Computed values

compound	symmetry	method	calculated VBM–CBM gap [eV]	measured
AuBrI2	P21/c, No. 14	HSE06 hybrid DFT	1.00	-
RaPbSe2	Fm-3m	optB86b-vdW	0.75	-
NaAsSe2	Cc	GW (G0W0@r²SCAN)	2.19	NaAsSe2 (Pc): band gap 1.75 eV (powder, optical absorption edge)
F6PbPt	R-3, No. 148	DD-r²SCANH with spin-orbit coupling	5.47	-
NiTa2Te2	C2/m, No. 12	r²SCAN+rVV10	0.00	-
F6LiRb2Y	Fm-3m, No. 225	DD-r²SCANH with spin-orbit coupling	12.75	-
Li2O2Zn	P21/c, No. 14	HSE06 hybrid DFT	4.40	-
double perovskite CaO6Sr2Te	-	HSE06 hybrid DFT	5.39	band gap 3.75 eV (monoclinic double perovskite, ceramic, UV-vis diffuse reflectance)
CsCu2As	Fd-3m	HSEsol	1.95	-
AsKMn	P4/nmm, No. 129	HSE06 hybrid DFT	1.77	-
Te2S7	C2	r²SCAN+rVV10	1.71	-
CdH6Ra2	Fm-3m, No. 225	HSE06 hybrid DFT	2.67	-